First-principles data

With PW91, we obtain for Pb$_4$S$_3$Se (space group #166) (at p = 1.5 GPa) a calculated minimum direct band gap of 0.488 eV. With WC, we obtain for In$_2$SSe (space group #160) a calculated minimum direct band gap of 0.362 eV. With GGA-PBEsol, we obtain for InScN2 (space group P3m1) (on the lattice of InGaN2) a calculated minimum direct band gap of 1.720 eV. With r2SCAN+rVV10, we obtain for B3 AlSb (+1.6% strain along [110], no Poisson relaxation) a calculated minimum direct band gap of 1.857 eV. As measured, unstrained AlSb (F-43m) has a smallest direct gap of 2.22 eV (300 K, optical). Calculations on CdZnS2 (space group R3m) (-2% biaxial strain in the (0001) plane) with optB88-vdW yield a calculated minimum direct band gap of 1.276 eV. Calculations on AlGaMgO$_4$ (aluminum gallium magnesium oxide) (space group #160) (at p = 9 GPa) with vdW-DF-C09 yield a calculated minimum direct band gap of 3.151 eV. Calculations on Zn$_2$ZrTiO$_6$ (zinc zirconium titanium oxide) (space group #146) with PBE0 yield a calculated minimum direct band gap of 5.253 eV. Calculations on Ga2Al2P3As (space group Amm2) with GGA-PBEsol yield a calculated minimum direct band gap of 1.316 eV. With HSE06 hybrid DFT, we obtain for GeO$_4$Ti (space group #65) a calculated minimum direct band gap of 2.809 eV. With HSE06@PBE, we obtain for NaH2OCl (space group Cmcm) (at 1.5 GPa) a calculated minimum direct band gap of 6.870 eV. Calculations on Ge$_2$HfO$_8$Ti (space group #71) with GGA-PBE yield a calculated minimum direct band gap of 1.448 eV. Calculations on cubic SeZn (under biaxial strain of +2% in the (111) plane, other dimensions fixed) with PBEsol+D3(BJ) yield a calculated minimum direct band gap of 1.289 eV. When unstrained SeZn (F-43m) is measured, the band gap is 2.8 eV (0 K). Calculations on Cl$_2$Li$_5$N (space group #166) (at p = 12 GPa) with HSEsol yield a calculated minimum direct band gap of 3.759 eV. Calculations on Ga4P3As (space group Amm2) (at 6 GPa) with PBE0@PBE yield a calculated minimum direct band gap of 2.743 eV. Calculations on As$_2$GaIn$_3$P$_2$ (space group #25) with HSE06 hybrid DFT yield a calculated minimum direct band gap of 0.747 eV. Calculations on Ge$_2$SSe$_3$Sn$_2$ (space group #6) (under biaxial strain of +3% in the (001) plane, other dimensions fixed) with r2SCAN meta-GGA yield a calculated minimum direct band gap of 1.418 eV. Calculations on wurtzite BN (under uniaxial strain of -3% in the [11-20] direction) with GW (G₀W₀@PBE) yield a calculated minimum direct band gap of 10.06 eV. In experiments on BN (hexagonal (layered), P63/mmc), the smallest direct gap is 6.42 eV (film, 300 K, photocurrent excitation spectroscopy). With HSE06@PBE, we obtain for Ga4Se3S (space group P3m1) a calculated minimum direct band gap of 1.629 eV. Calculations on TiO$_2$ (titanium oxide) (space group #152) (under uniaxial strain of +0.8% in the [1-100] direction) with GFN1-xTB (tight binding) yield a calculated minimum direct band gap of 3.194 eV. Experiment gives unstrained TiO2 (anatase, I41/amd) a smallest direct gap of 3.98 eV (experiment quoted from earlier work). With r2SCAN meta-GGA, we obtain for a nanosheet of CsF (cesium fluoride) a calculated minimum direct band gap of 5.336 eV. With r2SCAN+D3(BJ), we obtain for GeO$_8$Si$_3$ (space group #143) (at p = 3 GPa) a calculated minimum direct band gap of 5.580 eV. Calculations on GeSi (space group #51) (under uniaxial strain of -1.6% in the [001] direction) with GGA-PBE yield a calculated minimum direct band gap of 0.553 eV. With HSE06 hybrid DFT, we obtain for Al$_4$As$_3$Sb (space group #215) a calculated minimum direct band gap of 1.409 eV. With HSE06 hybrid DFT, we obtain for HfZrCl$_8$ (hafnium zirconium chloride) (space group #3) a calculated minimum direct band gap of 4.905 eV.